Calculations on the yttrium ruthenium germanide YRu$_{2}$Ge$_{2}$ in I4/mmm, tetragonal (constrained to the CaRu$_{2}$Ge$_{2}$ lattice) with r²SCAN yield a mean distance to the nearest neighbour of 2.599 Å and a mean distance from the Y site to its 18 nearest neighbours of 3.323 Å.
Calculations on the lanthanum aluminum fluoride LaAlF$_{6}$ in R$\bar{3}$, rhombohedral with r²SCAN yield a mean electronic relative permittivity of 1.905, a long-wavelength refractive index (mean over directions) of 1.380 and a birefringence (extraordinary less ordinary index) of 0.000.
With PET-OMAD-S (machine-learned potential), we obtain for ordered CdS$_{0.25}$Se$_{0.75}$ in Pmn2$_{1}$, orthorhombic a volume of 27.3 Å³ per atom.
With AM05, we obtain for intermetallic MoPt$_{2}$Cu in P4/mmm, tetragonal (remark: doubtful: it includes the strain energy of another functional's geometry) a formation energy of -0.30 eV per atom.
Calculations on GeSiO4 in Cmmm (at 6 GPa) with PET-OMat-S (machine-learned potential) yield a mean lattice thermal conductivity at 300 K of 50.09 W/(m K) and a mean lattice thermal conductivity at 300 K with a single isotope of each element of 52.53 W/(m K).
Calculations on Ag$_{2}$MgSSe$_{3}$Si in Cm, monoclinic with MACE-MPA-0 (machine-learned potential) yield a volume of 25.1 Å³ per atom.
Calculations on fluorine in I4/m, tetragonal (pressurized to 0.5 GPa) with HSE06+D3(BJ) yield a calculated band gap of 6.76 eV.
With PET-OMat-S+D3(BJ) (machine-learned potential), we obtain for zinc-blende ZnTe ([001]–[110] shear strain: +4.5%) an energy relative to the unstrained cell of 5.055 meV/atom and a shear stress of 1.328 GPa.
When RuTi (Pm-3m) is measured, the volume is 14.47 Å³/atom (diffraction). With PBEsol, we obtain for intermetallic RuTi in R$\bar{3}$m, rhombohedral a volume of 14.1 Å³ per atom.
With r²SCAN, we obtain for scandium oxysulfide in P$\bar{3}$m1, trigonal (+3% biaxial strain in (0001), no Poisson relaxation) a calculated smallest direct gap of 3.224 eV.
Calculations on Al$_{5}$AsGaP$_{5}$ in Cm, monoclinic (+2% biaxial strain in (001), no Poisson relaxation) with r²SCAN yield a mean distance to the nearest neighbour of 2.399 Å, a shortest distance from As to its first shell of neighbours of 2.455 Å and a longest distance from As to its first shell of neighbours of 2.470 Å.
Calculations on the calcium lanthanum tin oxide CaLa$_{2}$SnO in P4/mmm, tetragonal with r²SCAN yield a density of states within about 0.2 eV of the Fermi level of 0.829 states/eV per atom, a Drude plasma energy (mean over directions) of 3.830 eV, a Drude plasma energy (in the basal plane) of 3.818 eV, a Drude plasma energy (along c) of 3.854 eV, a resistivity times mean free path, ρλ (mean over directions) of 14.02 10⁻¹⁶ Ω m² and a resistivity times mean free path, ρλ (in the basal plane) of 13.79 10⁻¹⁶ Ω m².
Calculations on CdZn3S3Te in P3m1 (-0.75% uniaxial strain along [1-100]) with HSE06 yield a calculated band gap of 1.07 eV.
As measured, unstrained Fe3O4 (inverse spinel, Fd-3m) has a highest zone-centre phonon of 664.9 cm⁻¹ (A1g Raman mode, Raman spectroscopy). With SevenNet-0 (machine-learned potential), we obtain for magnetite (iron(II,III) oxide) (uniaxial [001] strain of +1.5%) (remark: without LO-TO splitting) a highest zone-center phonon of 558 cm⁻¹.
With PET-OMat-S (machine-learned potential), we obtain for the barium copper oxide BaCu$_{3}$O$_{4}$ in Cmmm, orthorhombic (+3% biaxial strain in (010), no Poisson relaxation) a lowest optical phonon at the zone centre (negative if imaginary) of 81.67 cm⁻¹.
Calculations on intermetallic Pt$_{5}$Zn in C2/m, monoclinic with MACE-MPA-0 (machine-learned potential) (remark: without LO-TO splitting) yield a highest zone-center phonon of 184 cm⁻¹.
With SCAN, we obtain for AuTlBr4 in C2/m an electron effective mass of 0.65 electron masses.
Calculations on cobalt monosilicide in Immm, orthorhombic (constrained to the RuSi lattice) with PBEsol yield a density of states within about 0.2 eV of the Fermi level of 0.737 states/eV per atom, a mean Fermi velocity of 2.607 10⁵ m/s, a spin polarisation near the Fermi level of -12.05 % and a largest spin moment on one atom of 0.211 μB.
Calculations on LaAgGa2Al in I-4m2 with LDA yield a density of states within about 0.2 eV of the Fermi level of 0.236 states/eV per atom.
Calculations on intermetallic LaPt$_{2}$Au in P4/mmm, tetragonal with r²SCAN yield a density of states within about 0.2 eV of the Fermi level of 0.328 states/eV per atom and a mean Fermi velocity of 4.220 10⁵ m/s.
With PBEsol+DMFT, we obtain for the titanium rhodium arsenide TiRhAs in P$\bar{6}$2m, hexagonal a largest lasting moment of a d shell in the paramagnet of 0.101 μB, a largest instantaneous moment of a d shell of 1.617 μB and a mass enhancement of the quasiparticles of 1.173.
With rev-vdW-DF2, we obtain for bismuth selenide in P$\bar{3}$m1, trigonal a lowest optical phonon at the zone centre (negative if imaginary) of 41.94 cm⁻¹.
Calculations on silver hexafluoroantimonate in R$\bar{3}$, rhombohedral (pressurized to 12 GPa) with PBEsol+D3(BJ) (remark: without LO-TO splitting) yield a highest zone-center phonon of 652 cm⁻¹.
Calculations on intermetallic TaNb$_{4}$Mo in Cmmm, orthorhombic (uniaxial [100] strain of +2%) with PBEsol yield a density of states within about 0.2 eV of the Fermi level of 1.202 states/eV per atom, an energy relative to the unstrained cell of 4.479 meV/atom and a uniaxial stress, positive in tension of 4.112 GPa.
Calculations on ZnCdGeSe4 in I-4 with PBEsol yield a volume of 25.7 Å³ per atom.
With HSE06, we obtain for intermetallic V$_{3}$Cu$_{2}$ in I4/mmm, tetragonal (pressurized to 9 GPa) a lowest optical phonon at the zone centre (negative if imaginary) of 133.2 cm⁻¹.
With HSE06, we obtain for the barium calcium magnesium oxide BaCa$_{2}$MgO in P4/mmm, tetragonal a bulk modulus of 34 GPa.
With PBEsol, we obtain for Mg2STe in P3m1 (-3% uniaxial strain along [0001]) a lowest optical phonon at the zone centre (negative if imaginary) of 28.07 cm⁻¹.
Calculations on LuNaO$_{6}$Sb$_{2}$ in R3, rhombohedral with r²SCAN yield a formation energy of -2.08 eV per atom.
Calculations on BaCaO6SrW in I-4 with PBEsol (remark: doubtful) yield a hole mass (harmonic mean over directions) of 4.237 m_e.
Calculations on ordered Sn$_{0.5}$Ge$_{0.125}$Si$_{0.375}$ in R3m, rhombohedral with MS2 (remark: doubtful) yield a density of states within about 0.2 eV of the Fermi level of 0.200 states/eV per atom.
With LDA, we obtain for TiPtS2Se2 in P-3m1 (at 3 GPa) a density of states within about 0.2 eV of the Fermi level of 0.252 states/eV per atom.